r²SCAN run on tetragonal Al₂AgTi [P4/mmm] finished: computed band gap = 0.00 eV
HSE run on Ca2CuFeO4 [P4/mmm] finished: magnetization M = 0.41 Bohr magnetons per atom
GGA-PBEsol run on SnSi5 [Imm2] finished: volume per atom = 22.1 Å³ per atom
GGA-PBEsol run on orthorhombic In₄Ag₃ [Amm2] finished: volume per atom = 21.1 Å³ per atom
LDA run on 6H-zinc sulfide, started as P63mc (form 2) finished: volume per atom = 19.0 Å³ per atom [experimental value: ZnS (8-layer polytype, P63mc): volume = 19.71 Å³/atom (diffraction)]
PET-OMAD-S (machine-learned potential) run on trigonal Ga₃AsSb₂ [P3m1] finished: ΔH_f = -0.16 eV per atom
PBEsol+D3(BJ) run on anatase (titanium dioxide), +2% biaxial strain in the (001) plane finished: strain-induced change in total energy = 8.470 meV per atom, average of the two in-plane principal stresses (tension taken as positive) = 6.215 GPa
GGA-PBEsol run on monoclinic PdPt₃Si₄ [Pm], -1% biaxial strain in the (010) plane finished: volume per atom = 14.7 Å³ per atom
GGA-PBE run on tetragonal Ta₂LaCeSe₂ [P4mm], on the lattice of CeLaTa2Te2 finished: largest local magnetic moment (spin contribution) = 0.122 Bohr magnetons
HSE06@PBE run on orthorhombic GaBN₂ [Aem2] finished: computed band gap = 3.86 eV
GGA-PBE run on rhombohedral GaInSc₂O₆ [R3], R3 order with 12% unlike pairs finished: volumetric mass density = 5.205 g/cc, mean nearest-neighbor separation = 2.041 Å, unit cell dimension a = 5.338 Å, c lattice constant = 28.73 Å
GGA-PBE run on orthorhombic Ti₂PbSrO₆ [Imm2], +1.5% uniaxial strain along [001] finished: unit cell dimension a = 5.651 Å, length of lattice vector b = 7.792 Å, c lattice constant = 5.806 Å, volumetric mass density = 6.321 g/cc, mean nearest-neighbor separation = 2.006 Å, minimum first-shell coordination distance d_min of Pb = 2.496 Å